{"compound": "Cu2InAlSe4", "space_group": "No. 121", "method": "r2SCAN50", "calculated largest gap near E_F [eV]": 3.763, "calculated gap between the highest occupied and lowest unoccupied levels [eV]": 3.763}
{"compound": "GaAl4NAs4", "space_group": "No. 8", "system": "Te_As defect (site 1 of 4), 1 out of 20", "method": "DFT (LDA)", "calculated largest gap near E_F [eV]": 0.463, "calculated gap between the highest occupied and lowest unoccupied levels [eV]": 0.000}
{"compound": "Ga8NP7", "space_group": "No. 146", "system": "neutral P_Ga defect (site 1 of 4), simulation box of 32 atoms", "method": "HISS", "calculated largest gap near E_F [eV]": 1.087, "calculated gap between the highest occupied and lowest unoccupied levels [eV]": 1.087}
{"compound": "Hf5S6Se4", "space_group": "No. 12", "system": "Sb_Se defect (site 1 of 2), 1 out of 12", "method": "HSE06+D3(BJ)", "calculated largest gap near E_F [eV]": 0.638, "calculated gap between the highest occupied and lowest unoccupied levels [eV]": 0.000, "expt.": "undoped HfS1.2Se0.8 (alloy, CdI2-type layered hexagonal, P-3m1): band gap 1.66 eV (300 K, optical absorption)"}